Simulation summary

| formula | space group | system | experiment | theory | remark | result |
|---|---|---|---|---|---|---|
| In2GaAs3 | Imm2 | +4.5% shear, axes [001] and [100] | - | GGA-PBE | - | energy relative to the unstrained structure 6.418 meV per atom; τ_shear 1.674 GPa |
| Ti8Al4CN3 | P-3m1 | - | - | PET-OMat-S (machine-learned potential) | - | E_f -1.1 eV atom⁻¹ |
| CdHg4Se5 | I-4m2 | - | - | GGA-PBE | - | E_f -0.3 eV atom⁻¹ |
| ordered MoS1.5Se0.5 | P3m1 | -3% [0001] uniaxial strain, lateral dimensions fixed | - | GLLB-SC | - | calculated minimum direct energy gap 1.519 eV |
| ZrMoN2 | P-6m2 | - | - | PET-OMAD-S (machine-learned potential) | - | E_f -1.1 eV atom⁻¹ |
| Mg2SnSiN4 | I-4 | under biaxial strain of -3% in the (001) plane, other dimensions fixed | - | vdW-DF-cx | - | harmonic mean of the directional hole effective masses 1.116 m0 |
| NaSbF4 | R-3m | - | - | r²SCAN | doubtful | effective mass of electrons 1.46 m0 |
| Nb3CrC2 | Cm | on the lattice of Nb3WC2 | - | GGA-PBEsol | - | electronic density of states near the Fermi level (within about 0.2 eV) 0.573 states/eV per atom; largest on-site spin moment 0.126 Bohr magnetons |
| MgBeZn2S4 | R3m | [1-100] axis strained uniaxially by +1.2% | - | PET-MAD-S 1.6 (machine-learned potential) | - | volume per atom 19 A^3/atom |
| rock salt BaS | - | - | highest zone-centre phonon 150 cm⁻¹ (infrared reflection TO mode) | GGA-PBE | without LO-TO splitting | highest phonon wavenumber at q = 0 (without LO–TO splitting) 138 cm^-1 |
| Li4AgInSn2 | R-3m | - | - | GGA-PBE | - | calculated band gap E_g 0.0 eV |
| barium monoferrite (BaFe2S4) | I4/m | (001) in-plane biaxial strain of +1.6% | - | r²SCAN | - | magnetization M 0.0 μB/atom |
| CoNiAl | F-43m | - | - | GGA-PBEsol | without LO-TO splitting | highest phonon wavenumber at q = 0 (without LO–TO splitting) 327 cm^-1 |
| GeSi11 | P3m1 | - | - | GGA-PBE | - | harmonic mean of the directional hole effective masses 0.244 m0 |
| Cs2Au2Br5F | Fmm2 | - | - | GGA-PBE | - | volume per atom 36 A^3/atom |
| Fe2SeO6 | P321 | - | - | r²SCAN | - | largest on-site spin moment 4.090 Bohr magnetons |
| Cu5Zn | P-3m1 | -2.4% biaxial strain in the (11-20) plane | - | GGA-PBEsol | - | volume per atom 11 A^3/atom |
| ZnSiAs2 | R3m | - | ZnSiAs2 (I-42d): formation enthalpy -92.9 kJ/mol, or -0.241 eV/atom | GGA-PBE | - | E_f -0.1 eV atom⁻¹ |
| ordered Ga0.875Al0.125Bi | P-4m2 | - | - | GGA-PBEsol | - | density ρ 7.139 g/cm3; ⟨d_NN⟩ 2.743 angstrom; unit-cell parameter a 4.486 angstrom; c-axis length 25.28 angstrom; mean bond length between the Bi site and its 4 nearest neighbours 2.744 angstrom |
| Zr2CoAg | Amm2 | (010) in-plane biaxial strain of -0.5% | - | GGA-PBE | - | electronic density of states near the Fermi level (within about 0.2 eV) 0.882 states/eV per atom; average band velocity magnitude at E_F 2.158 10⁵ m/s; energy relative to the unstrained structure 0.522 meV per atom; average in-plane normal stress (+ tensile, − compressive) -0.697 GPa |
| LaTeF | P4/nmm | - | - | GGA-PBEsol | - | E_f -2.7 eV atom⁻¹ |
| LaPtIn | P-62m | - | band gap 0 eV (a metal, no gap) | GGA-PBE | - | calculated band gap E_g 0.0 eV |
| 4H-SiC | - | (0001) in-plane biaxial strain of +2.4% | unstrained SiC (R3m): volume 10.36 Å³/atom (diffraction) | PET-OMAD-S+D3(BJ) (machine-learned potential) | - | volume per atom 11 A^3/atom |
| L10 AuAg | P4/mmm | - | - | GGA-PBE | - | density ρ 14.21 g/cm3; ⟨d_NN⟩ 2.909 angstrom; unit-cell parameter a 2.909 angstrom; c-axis length 4.209 angstrom; mean bond length between the Ag site and its 12 nearest neighbours 2.931 angstrom |
| R8 Si | R-3 | [0001] axis strained uniaxially by -1% | - | r²SCAN | - | energy relative to the unstrained structure 0.817 meV per atom; stress along the uniaxial loading direction (positive for tension) -1.426 GPa |
| MgZn2O3 | P6_3mc | [1-100] axis strained uniaxially by +0.8% | - | PET-OMAD-S (machine-learned potential) | - | energy relative to the unstrained structure 0.266 meV per atom; stress along the uniaxial loading direction (positive for tension) 0.924 GPa |
| GeSiO4 | P321 | - | - | GGA-PBE | - | effective mass of electrons 0.57 m0 |
| Co7Cu | C2/m | [001] axis strained uniaxially by +1% | - | AM05 | - | electronic density of states near the Fermi level (within about 0.2 eV) 1.109 states/eV per atom; spin polarization near E_F -73.03 %; largest on-site spin moment 1.622 Bohr magnetons |
| Sr2TiPbO6 | Fm-3m | - | - | DFT-LDA | - | calculated band gap E_g 1.9 eV |
| Fe5ZnO8 | Cm | - | - | PBE+U | - | largest on-site spin moment 4.280 Bohr magnetons |
| Ga2AlAs2Sb | I-4m2 | (001) in-plane biaxial strain of +0.5% | - | HSE | - | calculated band gap E_g 0.9 eV |
| CdSnMgO3 | P4mm | - | - | PBE+D3(BJ) | - | effective mass of electrons 0.39 m0 |